DFT results

MgHgS2 (R3m), As substituting for S (next to 1 Hg and 3 Mg), 1 in 14 by r2SCAN -> maximum local spin moment 0.212 Bohr magnetons
Sc3Al2InN6 (Cm) by SevenNet-0 (machine-learned potential) -> formation energy from the elements -1.28 eV per atom
SnSi3CGe3(010) surface (Cm), 9.6 Å thick by SevenNet-0 (machine-learned potential) -> surface energy per unit area 0.67 J m⁻²
Hg2SSe (P3m1), (11-20) surface, 4.3 Å film by PBE -> surface energy per unit area 0.08 J m⁻²
Pt3Se4Te2 (C2/m), (100) surface, 13.4 Å film by PBE -> calculated bandgap 0.00 eV
SnGeSi10 (Cm), neutral vacant Si site (site 1 of 10), 36 atoms per supercell, pure elements as reference by r2SCAN -> formation enthalpy 2.76 eV
monoclinic Ba2BiTaO6 by HSE06@PBE -> calculated bandgap 3.59 eV [expt.: Ba2BiTaO6 (R-3): band gap = 3.2 eV (film, 40 nm, optical absorption)]
PbS (lead sulphide), (001) surface slab, approximately 12 Å thick, with Cd on the outermost Pb sites by r2SCAN+rVV10 -> valence band maximum below the vacuum level 4.97 eV
Cd4SSe3 (P3m1), neutral S vacancy, 32-atom cell, from the pure elements by vdW-DF-C09 (remark: doubtful: it includes the strain energy of another functional's geometry) -> formation enthalpy 3.43 eV
ordered Ge0.2Si0.8C (I-4m2), neutral Si antisite on the Ge site, 50-atom supercell by PBE -> average outward movement of the atoms coordinating the defect site -0.075 Å, maximum change in position of a host atom 0.075 Å
Mg4Se3Te (Cm) by PBEsol -> length of lattice vector a 14.21 Å, cell parameter along the b axis 4.289 Å, c-axis length 7.417 Å, ρ 3.447 g/cm3, mean nearest-neighbour (NN) spacing 2.592 Å, lattice angle β of the conventional cell 100.2 °
Sb2Te3 (antimony tritelluride), free-standing 2D crystal, in-plane strain εxx = εyy = -2% by PBEsol+D3(BJ) (remark: doubtful: the k-points may have missed a band edge, or a crossing of bands) -> valence band maximum below the vacuum level 4.99 eV